Computed values

- cubic perovskite RbMnF3 [No. 221]: CHGNet 0.3.0 (machine-learned potential) atomic volume 15.9 Å³/atom
- cubic VPtSi [No. 216]: PET-OMat-S (machine-learned potential) atomic volume 16.5 Å³/atom
- monoclinic AgP2 [No. 14]: PW91 atomic volume 19.4 Å³/atom; vs experiment: volume 18.76 Å³/atom (diffraction)
- ZrSe2 [P-3m1]: PBE+D3(BJ) atomic volume 24.3 Å³/atom
- cubic Na2KVF6 [No. 225]: SevenNet-0 (machine-learned potential) atomic volume 17.2 Å³/atom
- monoclinic YSc2Al3N6 [No. 12], -2% biaxial strain in the (001) plane: DFT (PBEsol) atomic volume 10.1 Å³/atom
- rhombohedral ordered AlP0.5As0.5 [No. 160]: GFN1-xTB (tight binding) atomic volume 21.5 Å³/atom
- trigonal W3ReS4Se4 [No. 156], -2% biaxial strain in the (0001) plane: PBE+D3(BJ) atomic volume 17.9 Å³/atom
- AlBiO3 [R-3], +2.4% biaxial strain in the (0001) plane: PBEsol+D3 (remark: doubtful: it relaxed to a cell whose proportions differ from the given one's by over 8%) atomic volume 12.9 Å³/atom
- MoSi2-type TaNi2, at 3 GPa: PET-OMAD-S (machine-learned potential) atomic volume 12.6 Å³/atom; vs experiment: TaNi2 (I4/mmm) at ambient pressure: volume 13.23 Å³/atom (diffraction)
- tetragonal PbTi2NbO6 [No. 123]: DFT (PBEsol) atomic volume 11.4 Å³/atom
- tetragonal Sr2RuNbO6 [No. 123]: MACE-MPA-0 (machine-learned potential) atomic volume 13.2 Å³/atom
- tetragonal NaMn2InTe4 [No. 121]: DFT (PBE) atomic volume 34.7 Å³/atom
- cubic PdNi2Sn [No. 225]: revPBE atomic volume 14.6 Å³/atom
- trigonal PbSi2Ge3 [No. 156]: DFT (PBE) atomic volume 25.4 Å³/atom
- monoclinic SnGeSi [No. 12], -0.5% biaxial strain in the (001) plane: DFT-LDA atomic volume 24.1 Å³/atom
- Pb2ZrTiO6 [P4/mmm]: DFT (PBEsol) atomic volume 13.1 Å³/atom
- trigonal ReSTe [No. 164]: vdW-DF atomic volume 23.5 Å³/atom; vs experiment: ReSTe (F-43m): volume 21.19 Å³/atom (diffraction)
- orthorhombic LiBi2 [No. 63]: DFT (PBEsol) atomic volume 26.8 Å³/atom
- rhombohedral TiWN2 [No. 166], at 4 GPa: PET-OMAD-S (machine-learned potential) atomic volume 9.5 Å³/atom
- NaCl-type AgF, +0.75% biaxial strain in the (001) plane: DFT (PBE) atomic volume 15.9 Å³/atom; vs experiment: unstrained AgF (Fm-3m): volume 14.89 Å³/atom (diffraction)
- C15 NaPt2, at 2.5 GPa: MACE-MPA-0 (machine-learned potential) atomic volume 17.5 Å³/atom; vs experiment: NaPt2 (Fd-3m) at ambient pressure: volume 17.45 Å³/atom (diffraction)
- tetragonal Pb3Hg3S2Se4 [No. 99]: DFT (PBE) atomic volume 26.5 Å³/atom
- anti-CdCl2-type Cs2O: r2SCAN meta-GGA atomic volume 34.4 Å³/atom; vs experiment: volume 33.10 Å³/atom (diffraction)